First-principles data

| Compound | Symmetry | Case | expt. | Method | Result |
|---|---|---|---|---|---|
| Ba2HfTiO6 | P4mm | - | BaHf0.5Ti0.5O3 (alloy, amorphous): optical gap 4.6 eV (film, spectroscopic ellipsometry) | DFT-HSE06 | calculated electronic band gap 4.05 eV |
| MgBeSi | P4/nmm, tetragonal | - | - | DFT-r2SCAN | enthalpy of formation 0.01 eV/atom |
| Tm₄Ni₂InGe₄ | C2/m, monoclinic | - | - | DFT-r2SCAN | enthalpy of formation -0.85 eV/atom |
| CaGa₃ | Pm3̄m, cubic | - | - | DFT-PBEsol | enthalpy of formation -0.34 eV/atom |
| HfZrSe2S4 | Pm | - | - | r2SCAN+rVV10 | total magnetic moment per atom 0.00 μB per atom |
| Na₂HfF₆ | P3̄1m, trigonal | gap: HSE06, wavelength: 589, thickness: 500 | - | r2SCAN with independent particles and HSE06's gap, at long wavelengths | independent-particle refractive index in the long-wavelength limit 1.43; Δn(ω→0) in the IPA 0.004 |
| YbMgS₂ | R3̄m, rhombohedral | - | - | DFT-r2SCAN | enthalpy of formation -2.01 eV/atom |
| Ca₃AsN | Pnma, orthorhombic | - | volume 21.54 Å³/atom (diffraction) | self-consistent phonons (a learned potential corrected by r2SCAN, on DFT's structure as the potential relaxed it when warm) | volume at 300 K from SCPH with an r2SCAN-corrected machine-learned potential 21.59 Å^3/atom; σ^A (300 K, SCPH, r²SCAN-corrected ML potential) 0.23 |